{"compound": "InAs (indium arsenide)", "method": "optB88-vdW", "volume [Å³ per atom]": 30.0, "expt.": "volume = 27.79 Å³/atom (diffraction)"}
{"compound": "PtIr", "space_group": "C2/m", "method": "PBE", "volume [Å³ per atom]": 15.1}
{"compound": "MnP-type NiSi", "space_group": "Pnma", "method": "PBEsol", "volume [Å³ per atom]": 11.8, "expt.": "volume = 12.10 Å³/atom (diffraction)"}
{"compound": "Al3Au3Ni2", "space_group": "P4mm", "method": "r2SCAN", "volume [Å³ per atom]": 14.5}
{"compound": "LuZrPt2Au2", "space_group": "Cm", "method": "SevenNet-l3i5 (machine-learned potential)", "volume [Å³ per atom]": 19.1}
{"compound": "AlPd5I2", "space_group": "I4/mmm", "method": "PBE+D3(BJ)", "volume [Å³ per atom]": 19.5, "expt.": "volume = 20.07 Å³/atom (diffraction)"}
{"compound": "Bi2Sb2SeTe5", "space_group": "Pm", "method": "PBE+D3(BJ)", "volume [Å³ per atom]": 31.7}
{"compound": "scheelite-type strontium molybdate", "space_group": "I4_1/a", "method": "PBE", "volume [Å³ per atom]": 15.2, "expt.": "volume = 14.64 Å³/atom (298 K, diffraction)"}
{"compound": "Ag", "space_group": "Fm-3m", "method": "optB88-vdW", "volume [Å³ per atom]": 18.0, "expt.": "volume = 16.87 Å³/atom (diffraction)"}
{"compound": "AlInSb2", "space_group": "P-4m2", "method": "PBE+D4", "volume [Å³ per atom]": 31.8}
{"compound": "Ga2InScO6", "space_group": "Cm", "method": "PBEsol", "volume [Å³ per atom]": 11.6}
{"compound": "MgAl2S4", "space_group": "Fd-3m", "method": "PBE", "volume [Å³ per atom]": 19.2, "expt.": "MgAl2S4 (Pnma): volume = 19.10 Å³/atom (diffraction)"}
{"compound": "ReSTe", "space_group": "F-43m", "method": "PBEsol", "volume [Å³ per atom]": 21.0, "expt.": "volume = 21.11 Å³/atom (296 K, diffraction)"}
{"compound": "W2S3Se", "space_group": "P2_1/m", "method": "PBE+D3(BJ)", "volume [Å³ per atom]": 18.0}
{"compound": "AlInNa2", "space_group": "I-4m2", "method": "PET-MAD-S 1.6 (machine-learned potential)", "volume [Å³ per atom]": 22.5}
{"compound": "Cd3Br5Cl", "space_group": "Cm", "method": "LDA", "volume [Å³ per atom]": 25.5}
{"compound": "GaIn3Se3S", "space_group": "P3m1", "method": "MACE-MPA-0+D3(BJ) (machine-learned potential)", "volume [Å³ per atom]": 27.9}
{"compound": "MgSrO4", "space_group": "P2_1/c", "method": "PBEsol", "volume [Å³ per atom]": 11.9}
{"compound": "MoSTe", "space_group": "P-3m1", "method": "PET-MAD-S 1.6+D3(BJ) (machine-learned potential)", "volume [Å³ per atom]": 21.6}
{"compound": "BaSrCuO2Br", "space_group": "R3m", "method": "MACE-MPA-0 (machine-learned potential)", "volume [Å³ per atom]": 25.0}
{"compound": "Al2GaCu2", "space_group": "P3m1", "method": "PBEsol", "volume [Å³ per atom]": 14.7}
{"compound": "In4CuMgS8", "space_group": "F-43m", "method": "PBEsol", "volume [Å³ per atom]": 21.3}
{"compound": "alpha-tin monoxide", "method": "r²SCAN+rVV10", "volume [Å³ per atom]": 17.2, "expt.": "volume = 17.48 Å³/atom (diffraction)"}
{"compound": "GeSi3O8", "space_group": "Cmmm", "method": "PBEsol", "volume [Å³ per atom]": 8.2}